First-principles data

Ge$_2$SeSn$_2$Te$_3$ in Pm, No. 6, -1.6% uniaxial strain along [010] by DFT-HSE06 → calculated direct band gap 0.987 eV
MoWIr6Ge8 in R3, at 16 GPa by DFT-PBEsol → cell volume per atom 14 Å³/atom
BAl3As2P2 in Pm by vdW-DF2 (remark: doubtful) → hole effective mass (harmonic mean over directions) 0.461 m0
CF$_2$OS in P2$_1$/c, No. 14 by HSE06+D3(BJ) → calculated direct band gap 4.945 eV
Bi$_2$O$_{10}$Te$_3$ in C2/c, No. 15, -2.25% biaxial strain in the (001) plane by DFT-PBEsol → average electron effective mass 2.42 m0
AlCo$_2$Ta in Fm-3m, No. 225, -2% biaxial strain in the (110) plane by vdW-DF-cx → net spin moment 0.4 μB per atom; vs expt.: unstrained AlCo2Ta (L2_1, Fm-3m): saturation moment per atom 0.375 μB
Hf2CN4 in P-3m1, +2% biaxial strain in the (0001) plane by DFT-HSE06 → calculated band gap E$_g$ 3.5 eV
HfZrCo2B6 in C2/m by OFR2 → calculated band gap E$_g$ 0.0 eV
MnFe in P-6m2, P-6m2 order with 56% unlike pairs by rev-vdW-DF2 (remark: doubtful: it includes the strain energy of another functional's geometry) → E$_{form}$ 0.0 eV per atom
Ba$_3$S in Cmme, No. 67 by r²SCAN+D3(BJ) → cell volume per atom 44 Å³/atom
Cd$_5$Mg$_2$Te$_7$ in R3m, No. 160 by PET-OMat-S (machine-learned potential) → cell volume per atom 36 Å³/atom
Ag2O in Pnma by DFT-PBEsol → cell volume per atom 14 Å³/atom; vs expt.: Ag2O (Pn-3m): volume 17.98 Å³/atom (diffraction)
C$_7$H$_5$NTe$_5$ in P-1, No. 2 by r²SCAN+D4 → E$_{form}$ 0.3 eV per atom
FK$_3$O$_4$Se in P-43m, No. 215 by PET-OMat-S (machine-learned potential) → arithmetic mean of the Voigt and Reuss shear moduli 11.95 GPa, Hill Young's modulus E$_H$ 31.42 GPa, elastic tensor component C$_{11}$ 39.25 GPa, elastic tensor component C$_{12}$ 22.84 GPa, elastic tensor component C$_{44}$ 15.37 GPa, ν$_{VRH}$ 0.315
Cu$_2$GaTe$_4$Zn in Aem2, No. 39 by r²SCAN+SOC (remark: doubtful: it includes the strain energy of another functional's geometry) → E$_{form}$ -0.3 eV per atom
ilmenite-type LiNbO$_3$ by PBEsol+DMFT → max. long-lived d moment (PM state) 0.049 μB, max. d-shell μ$_{inst}$ 1.365 μB
AsC$_2$Mn$_4$Ni in P-6m2, No. 187 by DFT-PBEsol → cell volume per atom 10 Å³/atom
CaNb$_2$S$_6$ in C2/m, No. 12, -3% uniaxial strain along [100], other dimensions held by DFT-r2SCAN → E$_{strained}$ − E$_{unstrained}$ 5.787 meV/atom, uniaxial stress (tension positive) -2.312 GPa
CdHg$_2$MgSe$_4$ in P3m1, No. 156, -1% biaxial strain in the (0001) plane by SOGGA → cell volume per atom 28 Å³/atom
Cs$_2$HI in P4/mbm, No. 127, +1% biaxial strain in the (001) plane, other dimensions held by DFT-r2SCAN (remark: without LO-TO splitting) → highest phonon wavenumber at q = 0 (without LO–TO splitting) 600 cm⁻¹
Al$_3$CoNb$_2$ in R-3m, No. 166 by MACE-MPA-0 (machine-learned potential) (remark: without LO-TO splitting) → highest phonon wavenumber at q = 0 (without LO–TO splitting) 457 cm⁻¹
Mo$_3$Se$_3$SnTe$_5$ in P3m1, No. 156 by optB88-vdW → density of electronic states g(E) within roughly 0.4 eV on either side of the Fermi level 0.249 states/eV per atom
C28H16N2 in C2/c, at 4.5 GPa by DFT (LDA) → cell volume per atom 8 Å³/atom; vs expt.: C28H16N2 (C2/c) at ambient pressure: volume 10.38 Å³/atom (190 K, diffraction)
wurtzstannite Cu$_2$S$_4$SnZn, -2.4% biaxial strain in the (010) plane by DFT-HSE06 → calculated band gap E$_g$ 1.5 eV
Al$_5$As$_2$P$_2$Sb in C2, No. 5 by M11 → calculated direct band gap 6.239 eV
NiPt$_2$Ti$_3$ in P2$_1$/m, No. 11 by DFT-r2SCAN (remark: doubtful: it relaxed to a cell whose proportions differ from the given one's by over 8%; without LO-TO splitting) → highest phonon wavenumber at q = 0 (without LO–TO splitting) 285 cm⁻¹
LaLuTa2N4O2 in Fmm2 by MACE-MPA-0+D3(BJ) (machine-learned potential) → cell volume per atom 13 Å³/atom
O$_6$ScTi$_2$V in R3, No. 146 by DFT-r2SCAN → cell parameter a 5.162 Å, lattice constant c 14.03 Å, volumetric mass density 4.427 g cm⁻³, nearest-neighbor distance averaged over all atoms 1.982 Å
C46H44N6O2 in P-1 by DD-RSH-CAM → calculated band gap E$_g$ 1.8 eV
Fe$_8$Nb$_3$Ta in R3m, No. 160, no spin by rVV10 → density of electronic states g(E) within roughly 0.4 eV on either side of the Fermi level 1.642 states/eV per atom, energy relative to the ferromagnetically initialized state 60.79 meV per Fe atom
CoMoNi$_2$Si$_4$W in P1, No. 1 by r²SCAN+rVV10 → cell volume per atom 14 Å³/atom
AgAl$_4$Co$_2$Ru in I4/mmm, No. 139 by DFT-HSE06 → calculated band gap E$_g$ 0.0 eV